DFT results

Calculations on ordered Zn$_{0.5}$Hg$_{0.5}$Te [R3m] with r²SCAN+SOC (remark: doubtful: the gap is so narrow that the bands may be crossed or inverted) yield a calculated band gap of 0.13 eV.

With HSE06@PBE, we obtain for NbRb$_{3}$O$_{8}$ [I$\bar{4}$2m] a calculated band gap of 5.10 eV.

With vdW-DF-cx, we obtain for AlB$_{3}$N$_{4}$ [Pmm2] a calculated band gap of 2.40 eV.

With WC, we obtain for AlSc$_{2}$N$_{3}$ [P$\bar{3}$m1] (+1% strain applied along the [11$\bar{2}$0] axis) a calculated band gap of 0.20 eV.

Calculations on AlLuBi$_{2}$O$_{6}$ [R3] with HSE06@PBE yield a calculated band gap of 4.36 eV.

Calculations on tetragonal VLaO$_{4}$ with PBE+U yield a calculated band gap of 3.19 eV. Experimentally, VLaO4 (P21/c) has an optical gap of 3.4 eV (roughly, from a Tauc plot that assumes an indirect gap, at room temperature, by diffuse reflectance, on a polycrystal).

With GGA-PBE, we obtain for CdSbAlS$_{4}$ [I$\bar{4}$] (under an applied pressure of 4.5 GPa) (remark: doubtful: so small a gap may close between the k-points) a calculated band gap of 0.10 eV.

Calculations on WTaO$_{4}$ [P$\bar{4}$2$_{1}$m] (+1.5% strain applied along the [100] axis) with GGA-PBE yield a calculated band gap of 0.00 eV.